DFT results

Al2Sn2Si2O11 [P-1] by r2SCAN+D3(BJ) -> enthalpy of formation -2.54 eV per atom
yttrium fluoroselenide [P4/nmm], point defect V(F)×, 24-atom host supercell, chemical potentials taken from the elemental phases by HSE06 (remark: doubtful: it includes the strain energy of another functional's geometry) -> ΔE_f 6.01 eV
lanthanum cobaltite [Pnma], (100) surface plane, 10.6 Å thick layer by HSE06 (remark: doubtful) -> calculated bandgap 0.93 eV [observed: bulk LaCoO3 (R-3c): band gap = 0.3 eV]
A15 AuV3, point defect Lu(Au), 12.5% Lu doping by PBEsol -> DOS within ~0.4 eV of E_F 1.354 states/eV per atom
AlCu2Co2 [R-3m] by PBEsol -> compression modulus 188 GPa
alpha-SrGeP2O8, point defect P(i)×, supercell size: 48 atoms by r²SCAN -> total magnetic moment per cell 1 μB, highest spin magnetic moment among all atomic sites 0.172 μB
GaZnIr [P-62m] by HSE06 -> calculated bandgap 0.00 eV
AgAu2Y3CdMg2 [Amm2] by rMS-RPBEl -> V/N 23.0 Å³ per atom
V7Ta3Ge6 [P-62m], point defect C(Ge) (next to 2 Ge, 2 Ta and 7 V), sublattice concentration 1/12 by r²SCAN -> DOS within ~0.4 eV of E_F 0.599 states/eV per atom
BiPd4Pt4 [I4/mmm], (100) surface plane, 16.9 Å thick layer by PBEsol -> specific surface energy 1.90 J/m²
FeNiZn2 [P4mm], neutral Ni-on-Zn antisite (next to 4 Fe and 8 Zn), 32-atom cell, from the pure elements by PBEsol -> ΔE_f -0.29 eV
chalcopyrite BeSiAs2 [I-42d] by r2SCAN+D4 -> enthalpy of formation -0.30 eV per atom
celestine (strontium sulfate), (001) surface plane, 10.3 Å thick layer by r²SCAN -> ionization energy 7.31 eV
Y2NCl3 [Pbcn], point defect S(Cl) (3-fold site), sublattice concentration 1/12 by HSE06 -> substitutional energy 2.80 eV
PtNiCu2 [I4/mmm] by r²SCAN -> a 3.656 angstrom, unit-cell edge length c 7.324 angstrom
SnSe5 [C2/m] by LDA (remark: doubtful: the gap is so narrow that the bands may be inverted) -> reciprocal of the direction-averaged inverse hole effective mass 0.479 m_e
Be4SbAsN6 [Cm] by PBEsol+D3(BJ) -> reciprocal of the direction-averaged inverse hole effective mass 0.657 m_e, formation energy referenced to the Cmc21 phases of Be2SbN3 and Be2AsN3 7.537 meV/atom
SbSeCl [P21/m], free-standing 2D crystal, thickness 1 layer by HSE06+D3(BJ) -> effective mass of electrons 0.28 m_e
Al3Zn4AuSr2 [P-4m2], point defect V(Al)× (4-fold site), 40-atom host supercell, chemical potentials taken from the elemental phases by r2SCAN+SOC -> ΔE_f 1.05 eV
Ag2NaCl3 [I4/mmm], (100) surface plane, 3.9 Å thick layer by PET-OMAD-S+D3(BJ) (machine-learned potential) -> specific surface energy 0.52 J/m²
CuPt6Co5, (010)-oriented film, film thickness ca. 11 Å, Miller indices {110} in the underlying tetragonal lattice, Fe substitution at the outermost Co positions by HISS (remark: doubtful: the run may have ended in a false, metastable or unconverged electronic or spin state) -> electron work function 4.76 eV
InLa2CaO [P4/mmm], point defect In(La)×, 30-atom host supercell, chemical potentials taken from the elemental phases by TM (remark: doubtful: it includes the strain energy of another functional's geometry) -> ΔE_f 1.64 eV
delafossite silver aluminate [R-3m], point defect Co(Al), sublattice concentration 1/16 by HSE06 -> calculated maximum gap around the Fermi energy 2.793 eV, calculated electronic gap between occupied and empty levels 2.793 eV [observed: undoped AgAlO2 (3-layer polytype, R-3m): band gap = 3.2 eV (powder, diffuse reflectance)]
Al5Ag3 [P4mm], point defect Al(Ag)× (site 2 of 3), supercell size: 32 atoms by r²SCAN -> average outward relaxation of the first-neighbor shell around the defect -0.020 angstrom, greatest distance moved by any host atom 0.042 angstrom
InGa7P6As2 [Cm], Al substituting for Ga (site 4 of 7), 14.3% Al by HSE06 -> a 25.85 angstrom, b-axis lattice constant 3.941 angstrom, unit-cell edge length c 6.829 angstrom, average distance from the dopant site to its 4 nearest neighbors 2.390 angstrom, change in average atomic volume 0.050 %
MnZnCa3O6 [R-3c], point defect Cu(Zn), sublattice concentration 1/4 by PBEsol+DMFT (remark: not the ground state) -> largest persistent d-electron local moment in the paramagnet 2.944 μB, max. instantaneous d moment 3.146 μB
Ti2WAl [Fm-3m] by HSE06 (remark: doubtful: the average over energy may be far from the value at the Fermi level itself, and can even change the other way) -> DOS within ~0.4 eV of E_F 0.508 states/eV per atom
Bi2SO6 [C2/c], (001) surface plane, 3.9 Å thick layer by PBEsol -> specific surface energy 0.35 J/m²
In2AlPSb2 [I-4m2] by r²SCAN -> calculated smallest direct gap 0.624 eV
LiSc2RuO6 [P21/c], neutral Li-on-Ru antisite, 40-atom cell by r2SCAN+D3(BJ) (remark: not the ground state) -> total magnetic moment per cell 5 μB, highest spin magnetic moment among all atomic sites 1.178 μB
IrV9 [C2/m], (010) surface plane, 8.4 Å thick layer by PBEsol -> calculated bandgap 0.00 eV
Mo3Nb2Ta [P4/mmm], (110) surface plane, 6.8 Å thick layer by r²SCAN -> mean nearest-neighbor separation 2.747 angstrom, geometric slab thickness excluding atomic radii 4.487 angstrom, closest atom–atom distance 2.737 angstrom